First-principles data

r2SCAN gives hexagonal ordered Rb₂K₀.₅Na₀.₅As in P6̄m2 a volume of 38 Å³ per atom.

MS1 gives CrSi2-type TaGe₂ a volume of 16 Å³ per atom. In experiments on TaGe2 (P6222), the volume is 15.79 Å³/atom (diffraction).

LDA gives a two-dimensional structure of ZnI₂ a hole mass (harmonic mean over directions) of 0.405 m_e.

PBEsol gives rhombohedral RaCrF₆ in R3̄m a density of states within about 0.2 eV of the Fermi level of 0.928 states/eV per atom, a spin polarisation near the Fermi level of 100 % and a largest spin moment on one atom of 1.900 μB.

HSE06 predicts that Gd2YMn4Sn4 in Immm (remark: not the ground state) has a density of states within about 0.4 eV of the Fermi level of 0.423 states/eV per atom, a spin polarisation near the Fermi level of -59.32 % and a largest spin moment on one atom of 7.084 μB.

TM predicts that Pt2CuZn in Pmmm has a formation energy of -0.4 eV per atom.

r2SCAN predicts that trigonal SrCu₂GeSb₂ in P3̄m1 (biaxial ε∥ = -2%, (0001) plane) has a lattice constant a of 4.434 Å, a lattice constant c of 7.950 Å, a density of 6.511 g/cm³, a mean distance to the nearest neighbour of 2.777 Å, a shortest distance from Sr to its first shell of neighbours of 3.339 Å and a longest distance from Sr to its first shell of neighbours of 3.975 Å.

HSE06 gives GeSe2 in P41212 (+3% shear strain between [100] and [001]) a calculated smallest direct gap of 2.440 eV and a median energy of the optical transitions of 5.493 eV. Experiment gives unstrained GeSe2 (P21/c) a band gap of 2.5 eV (crystalline).

B3PW91 gives tetragonal BaCdBiF in P4/nmm a volume of 27 Å³ per atom.

HSE06 predicts that rhombohedral Ba₃V₂O₈ in R3̄m (biaxial ε∥ = +1%, (0001) plane) has a lattice constant a of 5.867 Å, a lattice constant c of 21.10 Å, a density of 5.083 g/cm³, a mean distance to the nearest neighbour of 1.919 Å, a shortest distance from V to its first shell of neighbours of 1.684 Å and a longest distance from V to its first shell of neighbours of 1.712 Å. Measurements on unstrained Ba3V2O8 (R-3m) find a = 5.78, c = 21.34 Å (single crystal, 298 K) and a density of 5.14 g/cm³.

r2SCAN+rVV10 gives monoclinic ordered PdSe₀.₅S₁.₅ in P2₁ (biaxial ε∥ = -1.6%, (001) plane) a lattice constant a of 5.556 Å, a lattice constant b of 5.457 Å, a lattice constant c of 7.810 Å, a density of 5.442 g/cm³, a mean distance to the nearest neighbour of 2.213 Å and a shortest distance from Se to its first shell of neighbours of 2.235 Å.

PBEsol predicts that rhombohedral Al₃B₄N₇ in R3m (+1% uniaxial deformation along [112̄0]) has a hole mass (harmonic mean over directions) of 1.023 m_e, an energy relative to the unstrained cell of 0.923 meV/atom and a uniaxial stress, positive in tension of 3.917 GPa.

r2SCAN gives monoclinic Cr₆Al₂GaB₆ in C2/m (biaxial ε∥ = +3%, (100) plane) a calculated band gap of 0.0 eV.

r2SCAN predicts that hexagonal NiRu₇ in P6̄m2 ((101̄0) biaxial strain, ε∥ = -1.5%, ε⊥ = 0) has a reflectance at 589 nm of 68.87 %, a refractive index at 589 nm of 4.941, an extinction coefficient at 589 nm of 5.310, a refractive index at 193 nm of 0.800 and an extinction coefficient at 193 nm of 2.733.

PBEsol gives orthorhombic CaAg₂ in Imma (biaxial ε∥ = -2%, (001) plane) (remark: doubtful: the k-mesh, or the interpolation on it, may be too coarse) a density of states within about 0.2 eV of the Fermi level of 0.360 states/eV per atom.

PBEsol predicts that tetragonal Zr₄NO in I4₁md (-3% strain along the [001] axis, no transverse cell relaxation) has an energy relative to the unstrained cell of 16.42 meV/atom and a uniaxial stress, positive in tension of -11.23 GPa.

r2SCAN+rVV10 predicts that trigonal SnTaMoS₆ in P3m1 (pressurized to 1.5 GPa) has a change in volume of -3.469 %.

PBEsol+SOC gives trigonal KYFeCl₆ in P312 a calculated band gap of 0.0 eV.

MVS predicts that tetragonal ordered FrNa₀.₅Li₀.₅Se in P4̄m2 (with the lattice vectors of Fr₂NaLiTe₂) has a calculated band gap of 2.8 eV.

HSE06 gives PbFBr in Cmcm (remark: doubtful) a hole mass (harmonic mean over directions) of 0.511 m_e.

optB88-vdW gives AuPbSb in F-43m an elastic constant C44 of 6.24 GPa, a Poisson's ratio (Hill average) of 0.415, a longitudinal speed of sound in a polycrystal of 2.730 km/s, a transverse speed of sound in a polycrystal of 1.041 km/s and an elastic Debye temperature of 114.7 K.

r2SCAN gives tetragonal Ba₄Bi₂O in I4mm a calculated band gap of 0.9 eV.

optB88-vdW gives tetragonal Y₂SbO₂ in I4/mmm a calculated band gap of 0.0 eV.

TM gives monoclinic CoAl₂Si₂ in C2/m a calculated band gap of 0.0 eV.

WC predicts that monoclinic HfTa₃C₄ in C2/m (remark: doubtful: it includes the strain energy of another functional's geometry) has a formation energy of -0.8 eV per atom.

r2SCAN gives tetragonal Na₃SiH₇ in P4/mbm a mean electron effective mass of 0.51 electron masses.

PBEsol predicts that GaGe in F-43m (remark: without LO-TO splitting) has a highest zone-center phonon frequency of 201 cm⁻¹.

rMGGAC predicts that tetragonal Ba₃Al₂O₆ in I4/mmm has a hole mass (harmonic mean over directions) of 1.157 m_e.

r2SCAN+SOC predicts that orthorhombic TaAsSe in Immm has a density of states within about 0.2 eV of the Fermi level of 0.459 states/eV per atom.

r2SCAN predicts that tetragonal Ti₂Rh in I4/mmm (-3% uniaxial deformation along [001]) has a lattice constant a of 3.076 Å, a lattice constant c of 9.516 Å, a density of 7.325 g/cm³, a mean distance to the nearest neighbour of 2.666 Å, a shortest distance from Rh to its first shell of neighbours of 2.666 Å and a longest distance from Rh to its first shell of neighbours of 2.666 Å. As measured, unstrained Ti2Rh (MoSi2 type, I4/mmm) has a = 3.06, c = 9.81 Å (alloy with 30 at.% Rh). As measured, unstrained Ti2Rh (phase not stated) has a density of 6.76 g/cm³.

MACE-MPA-0 (machine-learned potential) predicts that tetragonal MgTaCo₄Ga₂ in P4/mmm has a bulk modulus of 163 GPa.

HISS gives LiIrPb2O6 in R3 (remark: doubtful) a calculated band gap of 0.4 eV.